Computed values

Formula	Symmetry	System	Method	Result	expt.
hexagonal Sc6CdIn	P-6m2	Ta dopant on a Sc site (Ta(Sc)) (site 2 of 2), substitution level 1/18	GGA-PBEsol	lattice parameter a 6.311 Å; lattice constant c 5.089 Å; ⟨d⟩ from the doped site to its 12 NNs 3.080 Å; change in average atomic volume -1.494 %	-
trigonal ordered Ge0.75Si0.25	P3m1	Al dopant on a Ge site (Al(Ge)) (site 6 of 9), substitution level 1/27	r²SCAN	lattice parameter a 3.951 Å; lattice constant c 19.63 Å; ⟨d⟩ from the doped site to its 4 NNs 2.450 Å; change in average atomic volume 0.409 %	-
cubic Si4Ge3C	P-43m	-	GGA-PBEsol	lattice parameter a 5.232 Å	-
orthorhombic SiO2 (silica)	Imma	-	GGA-PBE	lattice parameter a 5.287 Å; b-axis lattice constant 9.668 Å; lattice constant c 8.936 Å	-
hexagonal ordered Si0.5Ge0.5	P-6m2	Sb dopant on a Ge site (Sb(Ge)), (0001)-oriented, in-plane biaxial strain of +0.8%, 1 of 18 sites doped	GGA-PBEsol	lattice parameter a 3.938 Å; lattice constant c 6.461 Å; ⟨d⟩ from the doped site to its 4 NNs 2.600 Å; change in average atomic volume 0.560 %	-
trigonal BiSb5Te6	P3m1	Si dopant on a Sb site (Si(Sb)) (site 3 of 5), substitution level 1/15	PBE+D3(BJ)	lattice parameter a 4.280 Å; lattice constant c 23.41 Å; ⟨d⟩ from the doped site to its 6 NNs 2.926 Å; change in average atomic volume -1.445 %	-
cubic VZn3	Pm-3m	Ti dopant on a vanadium site (Ti(V)), substitution level 1/8	GGA-PBEsol	lattice parameter a 3.777 Å; ⟨d⟩ from the doped site to its 12 NNs 2.697 Å; change in average atomic volume 0.917 %	-
hexagonal ZrBr3 (zirconium tribromide)	P63/mcm	Hf dopant on a Zr site (Hf(Zr)), substitution level 1/6	PBE+D3(BJ)	lattice parameter a 6.725 Å; lattice constant c 6.176 Å; ⟨d⟩ from the doped site to its 6 NNs 2.663 Å; change in average atomic volume -0.186 %	-
trigonal ordered MoS0.5Te1.5	P3m1	-	rVV10	lattice parameter a 3.498 Å; lattice constant c 13.76 Å	-
MnP-type nickel monosilicide	-	-	GGA-PBEsol	lattice parameter a 5.139 Å; b-axis lattice constant 3.315 Å; lattice constant c 5.550 Å; density ρ 6.096 g cm⁻³; mean nearest-neighbour (NN) spacing 2.266 Å; smallest interatomic separation 2.266 Å	a = 5.182, b = 3.334, c = 5.619 Å (powder X-ray diffraction, on the paper's own axes), density 5.86 g/cm³ (B31 (MnP type))
orthorhombic TiAl2	Cmmm	Ta dopant on a Ti site (Ta(Ti)), substitution level 1/12	GGA-PBE	lattice parameter a 3.935 Å; b-axis lattice constant 12.19 Å; lattice constant c 4.000 Å; ⟨d⟩ from the doped site to its 12 NNs 2.847 Å; change in average atomic volume 0.110 %	-
LuNbO4	P2/c	-	r²SCAN	lattice parameter a 5.058 Å; b-axis lattice constant 5.361 Å; lattice constant c 5.257 Å	-